DFT results

| compound | symmetry | case | method | remark | result | experiment |
|---|---|---|---|---|---|---|
| InAlPSb | P2₁/m, No. 11 | +1% equibiaxial strain in (001) | HSE12s | - | calculated Eg 0.00 eV | - |
| Fe₃As₂O₈ | P-1, No. 2 | - | DFT-PBEsol | doubtful: two programs disagree under PBEsol | near-Fermi-level density of states (DOS, window half-width ≈ 0.4 eV) 0.522 states/eV per atom | - |
| Ti3Pd5 | P4/mmm | at 20 GPa | HSE12s+SOC | - | calculated Eg 0.00 eV | - |
| UCu2Si2 | I4/mmm | - | HISS | doubtful: the run may have ended in a false, metastable or unconverged electronic or spin state | near-Fermi-level density of states (DOS, window half-width ≈ 0.4 eV) 0.207 states/eV per atom; spin polarization near EF 7.00 %; maximum atom-resolved spin moment 2.510 Bohr magnetons | ordered moment = 2 μB (for U, neutron powder diffraction) |
| lanthanum nickel mercury oxide La₂NiHgO₆ | R-3, No. 148 | - | DFT-HSE06 | - | calculated Eg^dir 2.171 eV | - |
| HfOS | P2₁3, No. 198 | +3% axial strain along [001] at fixed cross-section | DFT-r2SCAN | - | calculated Eg^dir 3.930 eV | - |
| ZrTeFI | Pm, No. 6 | - | HSE06+D3 | - | atomic volume 25.4 Å³/atom | - |
| MgGa₂GeO₆ | R3, No. 146 | - | DFT-HSE06 | - | E_onset (α = 10 μm⁻¹) 5.932 eV; R at 589 nm 8.925 %; refractive index n (λ = 589 nm) 1.852; k at 589 nm 0.000; refractive index n (λ = 193 nm) 2.130; k at 193 nm 0.218 | - |
| nickel silicide NiSi | P4/mmm, No. 123 | - | CHGNet 0.3.0 (machine-learned potential) | - | atomic volume 11.1 Å³/atom | NiSi (Pnma): volume = 12.10 Å³/atom (diffraction) |
| LiSbSe₂ | R-3m, No. 166 | - | PET-OMat-S (machine-learned potential) | without LO-TO splitting | ω_max(Γ) 230 cm^-1 | - |
| SnSeTe | C2/m | -0.5% biaxial strain in the (100) plane | OFR2 | doubtful: the average over energy may be far from the value at the Fermi level itself, and can even change the other way | near-Fermi-level density of states (DOS, window half-width ≈ 0.2 eV) 0.409 states/eV per atom | - |
| SbGaO₂S | P4mm, No. 99 | - | DFT (LDA) | without LO-TO splitting | ω_max(Γ) 542 cm^-1 | - |
| magnesium cerium ruthenium phosphide MgCeRu₂P₂ | P-3m1, No. 164 | - | DFT-r2SCAN | - | theoretical density 7.243 g/cc; mean NN distance 2.546 angstrom; lattice constant a 4.136 angstrom; cell parameter along the c axis 6.633 angstrom; ⟨d⟩ from the Ru site to its 3 NNs 2.440 angstrom | - |
| C₁₀H₈As₃O₆V | C2, No. 5 | - | RS-DDH | - | calculated Eg^dir 3.539 eV | - |
| BaSrCdLaTe₄ | Imma, No. 74 | ordered, space group Imma, 50% unlike pairs | r2SCAN+SOC | doubtful: it includes the strain energy of another functional's geometry | heat of formation -1.53 eV per atom | - |
| lithium cadmium nitride Li₄CdN₂ | C2/m, No. 12 | -1.2% equibiaxial strain in (0001) | r2SCAN+D4 | - | direction-averaged hole mass mh (harmonic mean) 1.199 m_0; optical transition energy (median) 3.932 eV; strain energy per atom 1.492 meV atom⁻¹; average in-plane stress (tensile positive) -1.816 GPa | - |